## InScS3, neutral Sc monovacancy (V_Sc) in a sheet, 20-atom cell
HSE06 results
remark: doubtful: the cell, or its vacuum, may be too small for this result
computed widest gap near the Fermi level: 1.699 eV
computed gap between filled and empty levels: 1.699 eV
largest spin moment on one atom: 0.384 μB

## rhombohedral AlBiO3, Pd substitutional on Al (Pd_Al), 1 in 8
r2SCANh results
computed widest gap near the Fermi level: 2.064 eV
computed gap between filled and empty levels: 2.064 eV
net spin moment of the cell: 1 μB
largest spin moment on one atom: 0.633 μB

## PtS [P42/m], Sb substituting for Pt (site 2 of 3), 1 in 16
HSE06 results
computed widest gap near the Fermi level: 0.552 eV
computed gap between filled and empty levels: 0.000 eV
experiment: undoped PtS (P42/mmc): optical gap 1.4 eV (at an unstated temperature, by diffuse reflectance)

## CrInSr3O6 [R-3c, No. 167], Si substitutional on In (Si_In), 1 in 4
PBEsol results
remark: not the ground state; doubtful: the moment doesn't fit the electron count, so bands are partly filled on this k-mesh
computed widest gap near the Fermi level: 0.739 eV
computed gap between filled and empty levels: 0.000 eV

## double perovskite TaAlSr2O6, Fe substitutional on Ta (Fe_Ta), 1 in 4
HSE06 results
computed widest gap near the Fermi level: 2.190 eV
computed gap between filled and empty levels: 2.190 eV
net spin moment of the cell: 3 μB
largest spin moment on one atom: 2.772 μB

## InAl7P3As5 [Cm], neutral P vacancy (next to 2 Al and 2 In), 48-atom cell
HSE06 results
remark: doubtful: the run may have ended in a false, metastable or unconverged electronic or spin state
computed widest gap near the Fermi level: 1.356 eV
computed gap between filled and empty levels: 0.000 eV
net spin moment of the cell: 0.000 μB
largest spin moment on one atom: 0.000 μB

## Pt2Hf2S3Se5, neutral S-on-Pt antisite defect (S_Pt) in a sheet, 36-atom cell
LDA results
computed widest gap near the Fermi level: 0.608 eV
computed gap between filled and empty levels: 0.608 eV

## ZrSn4S2Se8 [P3m1]
HSE06+D3(BJ) results
computed widest gap near the Fermi level: 1.188 eV
computed gap between filled and empty levels: 1.188 eV

## Zn5Cd2MgO8 [Pm, No. 6]
AM05 results
computed widest gap near the Fermi level: 0.398 eV
computed gap between filled and empty levels: 0.398 eV

## Pb7S2Se3Te2 [P-1, No. 2], Cl substitutional on Se (Cl_Se) (site 1 of 2), 1 in 6
HSE06 results
computed widest gap near the Fermi level: 0.814 eV
computed gap between filled and empty levels: 0.000 eV

## Al2O3 [Cm, No. 8], neutral Al monovacancy (V_Al), 30-atom cell
PBEsol results
computed widest gap near the Fermi level: 3.829 eV
computed gap between filled and empty levels: 0.000 eV
experiment: undoped Al2O3 (phase not stated): band gap 8.8 eV (direct)

## La3YO6 [R-3], Zr substituting for La, 1 in 12
HISS results
computed widest gap near the Fermi level: 4.510 eV
computed gap between filled and empty levels: 1.249 eV
net spin moment of the cell: 1 μB
largest spin moment on one atom: 0.049 μB